Simulation summary

GFN1-xTB (tight binding) run on As₂In₄PSb in #25 finished: volume per atom = 29.0 Å³ per atom
PBE run on GeN₄SiSn in #6 finished: volume per atom = 13.3 Å³ per atom
PBE run on Cd₂MgS₃ in #186, +2% biaxial strain parallel to (101̄0) finished: volume per atom = 25.5 Å³ per atom
rigid-ion Morse (force field) run on orthorhombic O₃SnSr in #62, +2% axial strain in the [010] direction finished: volume per atom = 13.5 Å³ per atom; vs measured: unstrained O3SnSr (Pnma): volume 13.13 Å³/atom (diffraction)
PBEsol run on As₂Be₂Ca in #164 finished: volume per atom = 17.4 Å³ per atom
PBE run on GeS₆SiSn in #9, pressurized to 3 GPa finished: volume per atom = 22.8 Å³ per atom
PBE+D3(BJ) run on HfS₂Se₂Sn in #156, pressurized to 1 GPa finished: volume per atom = 23.1 Å³ per atom
PET-MAD-S 1.6 (machine-learned potential) run on ordered Ta₀.₂₅Nb₀.₇₅N in #25 (remark: doubtful: it relaxed to a cell whose proportions differ from the given one's by over 8%) finished: volume per atom = 10.9 Å³ per atom
PET-MAD-S 1.6 (machine-learned potential) run on V2W3N5 in P-6m2 finished: volume per atom = 9.5 Å³ per atom
PET-OMat-S (machine-learned potential) run on BaCd₄Si₄Sr in #8 finished: volume per atom = 24.0 Å³ per atom
PBE run on ilmenite-type ZnTiO3 in R-3, +2.4% uniaxial strain along [11-20] finished: volume per atom = 10.7 Å³ per atom
PBE+D3(BJ) run on InTe in C2/m finished: volume per atom = 30.5 Å³ per atom; vs measured: InTe (Fm-3m): volume 29.22 Å³/atom (diffraction)
r2SCAN run on simple cubic Bi in Pm-3m finished: volume per atom = 34.5 Å³ per atom; vs measured: Bi (R-3m): volume 35.07 Å³/atom (78 K, diffraction)
MACE-MPA-0 (machine-learned potential) run on N₂NbTi in #12, -3% biaxial strain parallel to (001) finished: volume per atom = 9.9 Å³ per atom
PBEsol run on AgAsClIn in #24, -1.5% biaxial strain parallel to (001) finished: volume per atom = 26.9 Å³ per atom
MS2 run on β-LiAl in Fd-3m, at 4 GPa finished: volume per atom = 14.8 Å³ per atom
PBE run on CsO₆Ti₂Y in #123, pressurized to 2.5 GPa finished: volume per atom = 12.3 Å³ per atom
PBE run on GeN₈Si₂Sn₃ in #5, +1.6% axial strain in the [010] direction finished: volume per atom = 12.7 Å³ per atom
rigid-ion Morse (force field) run on GeO₆SiTi in #3 finished: volume per atom = 16.6 Å³ per atom
PBE+D3(BJ) run on As₃I₃P₂Ti₂ in #8, +1.5% axial strain in the [010] direction finished: volume per atom = 24.4 Å³ per atom
PET-OMat-S (machine-learned potential) run on Co₂Ge in #62 finished: volume per atom = 11.6 Å³ per atom
SevenNet-l3i5 (machine-learned potential) run on GaMgO₄Sc in #160, +3% biaxial strain parallel to (0001) finished: volume per atom = 12.0 Å³ per atom
RPBE run on β-N₄Si₃ in #176, pressurized to 10 GPa finished: volume per atom = 10.3 Å³ per atom; vs measured: N4Si3 (P63/m) at ambient pressure: volume 10.42 Å³/atom (diffraction)
PBE run on Br₂CaIRb in #51, -2.4% axial strain in the [001] direction finished: volume per atom = 40.6 Å³ per atom
SevenNet-0 (machine-learned potential) run on Ti2Nb2Co5Ni in P4/mmm, +0.75% uniaxial strain along [110] finished: volume per atom = 13.3 Å³ per atom
MACE-MPA-0 (machine-learned potential) run on cubic perovskite BaO₃Ru in #221 finished: volume per atom = 13.4 Å³ per atom; vs measured: BaO3Ru (R-3m): volume 13.78 Å³/atom (diffraction)
PET-MAD-S 1.6 (machine-learned potential) run on KHgCl3 in Pm-3m, at 0.5 GPa finished: volume per atom = 28.8 Å³ per atom
LDA run on NiRu in #221 finished: volume per atom = 11.7 Å³ per atom
r2SCAN run on ZnPbS2 in P4mm finished: volume per atom = 23.4 Å³ per atom
PBEsol run on ordered Zr₀.₂₅Ti₀.₇₅N in #221, +2% axial strain in the [001] direction finished: volume per atom = 10.2 Å³ per atom
PBEsol run on wurtzite AlP, pressurized to 1.5 GPa finished: volume per atom = 20.1 Å³ per atom
PBEsol run on GaScN2 in P3m1 finished: volume per atom = 10.3 Å³ per atom